1. LaSi₂NbO₈(100) [I4̄m2, #119], 3.4 Å thick film: DFT-r2SCAN E_vac − E_VBM 6.98 eV
2. ordered Ga₀.₅Al₀.₅N(112̄0) [P3m1, #156], 6.3 Å thick film: DFT-PBEsol CBM depth below vacuum 3.64 eV
3. ordered Cd₀.₈Zn₀.₂Te [Imm2, #44]: PET-OMat-S (machine-learned potential) formation energy -0.46 eV per atom
4. In₃P₂As [I4̄m2, #119]: MACE-MPA-0 (machine-learned potential) C44 35.62 GPa, Poisson's ratio from the Hill-averaged bulk and shear moduli 0.320, Vickers hardness predicted by an empirical model 3.948 GPa, v_L (polycrystal) 4.524 km/s, transverse acoustic velocity v_T in polycrystalline form 2.328 km/s, elastic Debye temperature θ_D 256.8 K
5. wurtzite indium(III) phosphide(101̄0) [P6₃mc, #186], 7.3 Å thick film: DFT-PBE average nearest-neighbor distance 2.519 Å, distance between the top and bottom atomic planes of the slab 5.435 Å, min. internuclear distance 2.480 Å
6. M'-yttrium orthotantalate(010), 11.1 Å thick film: DFT (LDA) E_vac − E_VBM 7.74 eV
7. Li₂MnFeO₄ [Pmm2, #25]: DFT (LDA) density of electronic states g(E) within roughly 0.4 eV on either side of the Fermi level 0.465 states/eV per atom, near-E_F spin polarization -62.53 %, highest spin magnetic moment among all atomic sites 2.608 Bohr magnetons
8. Sc₄Sb₃AsSe₈Te₄ [R3m, #160]: DFT-PBE (remark: doubtful: it includes the strain energy of another functional's geometry) mixing energy relative to ScSbSe₂Te and ScAsSe₂Te in the R3m structure -0.299 meV/atom
9. PdNi2 [I4/mmm], (101) surface, 10.3 Å film: MACE-MPA-0 (machine-learned potential) surface energy per unit area 2.03 J m-2
10. B2 AlPt(110), 13.0 Å thick film: DFT-PBEsol density of electronic states g(E) within roughly 0.2 eV on either side of the Fermi level 0.347 states/eV per atom
11. Nb₂Si₃C₅ [Imm2, #44], B replacing C (site 3 of 3), dopant: B, 20%: DFT (LDA) density of electronic states g(E) within roughly 0.4 eV on either side of the Fermi level 0.352 states/eV per atom
12. Ga₃Al₃As₃SbP₂ [P31m, #157], Si replacing Ga, 1 in every 9 substituted: mBJ theoretical largest energy gap near the Fermi level 1.606 eV, theoretical HOMO-LUMO energy gap ΔE_HL 0.000 eV
13. θ-Al2O3 [C2/m], (100) surface, 11.6 Å film: DFT-PBE CBM depth below vacuum 2.68 eV; vs measured: Al2O3 (phase not stated): electron affinity = 1.35 eV
14. tin(IV) sulfide(001) [Fd3̄m, #227], 7.8 Å thick film: HSE06@PBE E_vac − E_VBM 6.60 eV; vs measured: SnS2 (2H polytype, hexagonal layered, P-3m1): ionisation energy = 6.44 eV (single crystal, (001) face, 300 K, XPS valence band and secondary electron cut-off)
15. diamond-cubic Ge [Fd-3m]: DFT-PBE density of electronic states g(E) within roughly 0.4 eV on either side of the Fermi level 0.033 states/eV per atom, arithmetic mean of the Voigt and Reuss shear moduli 44.00 GPa, VRH-averaged elastic modulus E 105.8 GPa, C11 103.3 GPa, C12 37.02 GPa, C44 53.19 GPa; vs measured: shear modulus = 55 GPa (polycrystal, 298 K), Young's modulus = 128 GPa, C11 = 126 GPa (diamond structure, 298 K), C12 = 48.3 GPa (single crystal, 298 K), C44 = 67 GPa (single crystal, 293 K, ultrasonic)
16. ordered In₀.₅Ga₁.₅BP₃ [P3m1, #156], neutral P vacancy (site 1 of 6), 36-atom cell, chemical potentials of the pure elements: MACE-MPA-0+D3(BJ) (machine-learned potential) formation enthalpy 1.75 eV
17. HfZrSnSe₆, isolated sheet: HSE06@PBE (remark: doubtful) theoretical largest energy gap near the Fermi level 0.902 eV
18. ThTe₂I₂ [C2/m, #12], isolated sheet, 1-layer-thick film: DFT-HSE06 CBM depth below vacuum 3.76 eV
19. MnHgTe₂(112̄0) [R3m, #160], 4.5 Å thick film: DFT-PBE (remark: not the ground state) CBM depth below vacuum 4.08 eV
20. ordered Ga₀.₇₅Al₀.₂₅N(010) [Cm, #8], 6.4 Å thick film: WC theoretical bandgap energy 2.01 eV; vs measured: Ga0.75Al0.25N (alloy, amorphous): optical gap = 4.1 eV (film, from transmission cutoff near 300 nm, UV-visible transmission)
21. ordered MgTe₀.₅S₀.₅ [P4/mmm, #123]: PET-OMAD-S (machine-learned potential) atomic volume 21.8 Å3/atom
22. ordered Al₀.₇₅In₀.₂₅N [Pm3̄m, #221], neutral Al vacancy, 32-atom cell, chemical potentials of the pure elements: DFT (LDA) formation enthalpy 5.39 eV
23. Ni₃Sn₄(001) [C2/m, #12], 5.0 Å thick film: PET-OMat-S (machine-learned potential) surface energy per unit area 0.79 J m-2
24. PdTe2 [Pa-3], (001) surface, 10.0 Å film: PET-OMat-S (machine-learned potential) surface energy per unit area 0.22 J m-2
25. germanium(II) sulfide, isolated sheet: DFT (LDA) CBM depth below vacuum 3.47 eV
26. ordered Hf₀.₅Ti₀.₅Si(100) [Pmn2₁, #31], 3.7 Å thick film: DFT-PBE vacuum work function 4.13 eV
27. Ti₂Ga [P6₃/mmc, #194], Ge replacing Ga, 1 in every 12 substituted: r2SCAN+SOC (remark: doubtful: it includes the strain energy of another functional's geometry) energy of substitution -0.53 eV
28. ferroelectric lithium metatantalate: HSE06@PBE theoretical bandgap energy 5.67 eV; vs measured: band gap = 4.8 eV
29. MoGeC₂(112̄0) [P3m1, #156], 8.0 Å thick film: DFT-PBEsol density of electronic states g(E) within roughly 0.2 eV on either side of the Fermi level 0.330 states/eV per atom
30. B4 magnesia: DFT-PBE theoretical bandgap energy 3.26 eV; vs measured: MgO (rock-salt, Fm-3m): band gap = 7.8 eV (approximate)
31. LiCuInGaO₄ [P3m1, #156]: MACE-MPA-0 (machine-learned potential) formation energy -1.56 eV per atom
32. ZrWS2 [Pmm2]: DFT-PBEsol density of electronic states g(E) within roughly 0.4 eV on either side of the Fermi level 0.542 states/eV per atom